Simulation summary

In experiments on AlN (P63mc), the band gap is 6.2 eV (wurtzite, 298 K). According to GW (G₀W₀@LDA), wurtzite AlN (P63mc) has a calculated lowest direct band-gap energy E$_{dir}$ of 5.853 eV.

At the GW (G₀W₀@PBE) level, HfSSe (#156) (+3% [1-100]/[11-20] shear strain) shows a calculated lowest direct band-gap energy E$_{dir}$ of 2.212 eV.

At the DFT-r2SCAN level, Cd2InAlO5 (P63/mmc) (on the lattice of Zn2InAlO5) shows a calculated lowest direct band-gap energy E$_{dir}$ of 1.313 eV.

At the DFT-PBEsol level, ordered Cd$_{0.875}$Zn$_{0.125}$Te (#156) shows a calculated lowest direct band-gap energy E$_{dir}$ of 0.652 eV.

According to HSE06@PBE, rock-salt CsF (Fm-3m) has a calculated lowest direct band-gap energy E$_{dir}$ of 7.698 eV.

At the PBE0@PBE level, Al$_{8}$Te$_{2}$Se$_{3}$S$_{3}$ (#8) ((100)-plane biaxial strain: -0.75%) shows a calculated lowest direct band-gap energy E$_{dir}$ of 2.491 eV.

At the HSE06@PBE level, MgBeTe$_{4}$ (#14) shows a calculated lowest direct band-gap energy E$_{dir}$ of 1.113 eV.

At the PBE+D3 level, Ga$_{3}$PAsSb (#44) (+2.4% strain applied along the [001] axis) shows a calculated lowest direct band-gap energy E$_{dir}$ of 0.324 eV.

At the DFT-PBEsol level, HfSnGe$_{2}$O$_{8}$ (#35) shows a calculated lowest direct band-gap energy E$_{dir}$ of 1.790 eV.

According to PBE0@PBE, In$_{4}$Ga$_{3}$AlN$_{8}$ (#6) has a calculated lowest direct band-gap energy E$_{dir}$ of 2.040 eV.

Measurements on BaSrTi2O6 (alloy, Pm-3m) find a smallest direct gap of 3.96 eV (film, optical transmittance). According to DFT-HSE06, BaSrTi2O6 (Cm) has a calculated lowest direct band-gap energy E$_{dir}$ of 3.804 eV.

At the HSE06@PBE level, ZrHf$_{2}$SSe$_{5}$ (#156) (+0.5% strain applied along the [0001] axis) shows a calculated lowest direct band-gap energy E$_{dir}$ of 2.155 eV.

According to HSE06@PBE, Zn2SiGeP4 (Pc) (+1.2% biaxial strain in the (010) plane) has a calculated lowest direct band-gap energy E$_{dir}$ of 1.964 eV.

At the DFT-PBE level, ordered PbTe$_{0.5}$S$_{0.5}$ (#166) (+2% strain applied along the [11-20] axis) shows a calculated lowest direct band-gap energy E$_{dir}$ of 0.558 eV.

According to DFT-PBE, Y$_{2}$HfZrO$_{7}$ (#8) has a calculated lowest direct band-gap energy E$_{dir}$ of 3.818 eV.

According to GW (G₀W₀@PBE), Al2PSb (R3m) (+3.6% shear strain between [1-100] and [11-20]) has a calculated lowest direct band-gap energy E$_{dir}$ of 0.918 eV.